Simulation summary

Q: What does PET-OMAD-S (machine-learned potential) give for a sheet of ordered Sn₀.₅Ge₀.₅Se₂ (+1.2% biaxial strain in its plane)?
A: The lowest zone-center optical phonon frequency (negative if imaginary) is 62.55 1/cm.

Q: What does GGA-PBEsol give for ordered Si₀.₅Ge₀.₅ in P3m1 (at 2 GPa)?
A: The relative change in volume ΔV/V_0 is -2.285 %.

Task: estimate the GGA-PBE result for MnZn₄S₅ in P3m1 (-2.4% biaxial strain in the (11-20) plane, other dimensions held).
Answer: max. atomic spin moment m_s 4.262 Bohr magnetons, E(ε) − E(0) 12.47 meV/atom and mean biaxial stress (tension positive) -4.131 GPa

Q: What does GGA-PBE give for ordered Zr₀.₅Ti₀.₅O₂ in P4̄m2 (remark: doubtful)?
A: The m_h* (harmonic average over directions) is 1.193 m0.

Q: What does GGA-PBEsol give for Na₄VSiF₁₂ in R3̄m?
A: The calculated band gap is 0.00 eV.

Q: What does TPSS give for ScInAl₂O₆ in R3?
A: The m_h* (harmonic average over directions) is 1.971 m0.

Task: estimate the LDA result for fluorite-type CoSi2 in Fm-3m (+1% biaxial strain in the (001) plane).
Answer: atomic volume 12.4 Å3/atom
As measured, unstrained CoSi2 (Fm-3m) has a volume of 12.87 Å³/atom (diffraction).

Q: What does LDA give for ordered W₀.₅Mo₀.₅Al₅ in P312?
A: The atomic volume is 14.8 Å3/atom.

Q: What does GGA-PBE give for zinc-blende ZnS in F-43m?
A: The E − E(R3m, form 1) is -1.06 meV/atom.

Q: What does LDA give for ordered Ba₀.₅Sr₀.₅Si₂ in P2/m?
A: The DOS near E_F (about ±0.2 eV) is 0.269 states/eV per atom.

Q: What does GGA-PBEsol give for CaMnSi in P4/nmm?
A: The length of lattice vector a is 3.902 Å, the cell parameter along the c axis is 7.556 Å, the density is 3.554 g/cm3 and the average nearest-neighbor distance ⟨d_NN⟩ is 2.571 Å.
As measured, it has a = 4.181, c = 7.143 Å (diffraction).

Q: What does HSE give for FeC2N2S2 in P-1?
A: The net magnetization is 0.00 Bohr magnetons per atom.